First-principles data

We ran r2SCAN on CaCu$_2$Sn$_2$ (C2/m, monoclinic) and found that its mean Ca-site bond distance (CN = 16) is 3.448 Å.
We ran r2SCAN+D3(BJ) on Al$_3$Si (Pm$\bar{3}$m, cubic) (on the lattice of Al3Ge) (remark: doubtful) and found that its DOS within ~0.2 eV of E$_F$ is 0.429 states/eV per atom and its mean Fermi speed is 10.38 10⁵ m/s.
We ran PET-OMat-S (machine-learned potential) on B1 MgSe (-2% uniaxial strain along [111]) and found that its atomic volume is 21 Å3/atom.
We ran PBEsol on LuGaSe$_2$ (R$\bar{3}$m, rhombohedral) and found that its Hill-averaged shear modulus G$_H$ is 30.48 GPa, its Hill-averaged Young's modulus is 74.43 GPa, its second-order elastic constant C$_{11}$ is 84.29 GPa, its second-order elastic constant C$_{12}$ is 19.72 GPa, its second-order elastic constant C$_{13}$ is 28.49 GPa and its second-order elastic constant C$_{33}$ is 78.32 GPa.
When Ac4I2N2SeTe (#8) is calculated with PBEsol, the heat of formation is -1.6 eV/atom.
We ran PBEsol on Rh3Hg2Sb (P-3m1) (remark: doubtful: the cell is unstable against strain in DFT) and found that its second-order elastic constant C$_{11}$ is 232.9 GPa, its second-order elastic constant C$_{12}$ is 163.5 GPa, its second-order elastic constant C$_{13}$ is 130.2 GPa, its second-order elastic constant C$_{33}$ is 255.9 GPa and its second-order elastic constant C$_{44}$ is 6.75 GPa.
We ran HSE06 on In (Cmcm, orthorhombic) (remark: doubtful) and found that its mean Fermi speed is 15.00 10⁵ m/s.
We ran PET-OMat-S (machine-learned potential) on Rh2PdZn3 (P4/mmm) (+1% biaxial strain in the (100) plane, other dimensions held) and found that its strain energy per atom is 2.869 meV/atom and its average in-plane stress (tensile positive) is 3.214 GPa.
We ran r2SCAN+D3(BJ) on Y$_4$SeS$_3$Cl$_4$ (Fmm2, orthorhombic) and found that its atomic volume is 27 Å3/atom.
In experiments on unstrained GaN (wurtzite, P63mc), the band gap is 3.4 eV (optical). We ran r2SCAN0 on rock salt GaN (+1% uniaxial strain along [001]) and found that its computed band gap is 2.9 eV.
When Ru$_2$AuAl$_3$ (P4/mmm, tetragonal) (on the lattice of Ru2CuAl3) is calculated with PBEsol, the 300 K lattice-scattering resistivity in the basal plane is 4.894 uOhm cm, the phonon contribution to the c-axis resistivity at 300 K is 6.859 uOhm cm and the mean free path of electrons at 300 K is 30.67 nm.
We ran mBEEF on Al$_4$BiAsSb$_2$ (R3m, rhombohedral) and found that its hole effective mass (harmonic mean over directions) is 0.169 m0.
We ran PBEsol+DMFT on Pd7Li (Fm-3m) (on the lattice of Pd7Ni) and found that its computed band gap is 0.0 eV.
We ran LDA on KAsS$_2$ (P$\bar{3}$m1, trigonal) and found that its effective mass of electrons is 0.20 m0.
We ran HISS+SOC on Cu2HgSnSe3Te (Cm) (-1% biaxial strain in the (010) plane) (remark: doubtful) and found that its computed E$_g$^dir is 0.492 eV.
When Ba$_2$CuO$_2$Se (P4/mmm, tetragonal) is calculated with HSE06, the computed band gap is 0.0 eV.